LDA run on body-centered cubic vanadium metal, +1.5% axial strain in the [111] direction finished: volume per atom = 12.6 Å3/atom [lab value: unstrained V (Im-3m): volume = 13.85 Å³/atom (300 K, diffraction)]
LDA run on Ba2SbTaO6 in R-3, at p = 6 GPa finished: calculated VBM–CBM gap = 1.52 eV
HSE06 run on Fe7Al in I4/mmm (remark: doubtful: it includes the strain energy of another functional's geometry) finished: formation energy from the elements = 0.01 eV per atom
HSE06 run on Fe2Co2Pt5Au3 in Cm finished: average DOS within approximately ±0.4 eV of the Fermi level = 0.307 states/eV per atom, DOS spin polarization near E_F = -31.81 %, maximum local spin moment = 3.624 Bohr magnetons
MACE-MPA-0 (machine-learned potential) run on Cs2AuBi in Cmcm finished: volume per atom = 45.8 Å3/atom
r2SCAN run on AuCo5Sn6 in P-3m1 finished: density ρ = 9.262 g/cm3, average nearest-neighbor distance = 2.521 Å, lattice parameter a = 4.093 Å, cell length c = 14.88 Å, Co-site bond length averaged over the 8 nearest neighbours = 2.588 Å
PET-OMat-S (machine-learned potential) run on Nb3B4 in Immm, +3.6% axial strain in the [100] direction finished: volume per atom = 10.8 Å3/atom [lab value: unstrained Nb3B4 (Immm): volume = 10.97 Å³/atom (diffraction)]
PBEsol run on Ba2NiPtRu2Ge4 in P-4m2, +1.5% isotropic strain within the (001) plane finished: average DOS within approximately ±0.2 eV of the Fermi level = 0.466 states/eV per atom, average in-plane stress (tensile positive) = 1.595 GPa
HSE06 run on Na2CdSiSe4 in I-42m finished: calculated VBM–CBM gap = 2.10 eV
r2SCAN run on Ba2CdSb2 in Cmc21 finished: calculated direct gap E_g,dir = 0.803 eV
LDA run on AgAuGa2Te8 in P-1 finished: average DOS within approximately ±0.4 eV of the Fermi level = 0.512 states/eV per atom
r2SCAN run on IrAu3 in Pm-3m finished: formation energy from the elements = 0.37 eV per atom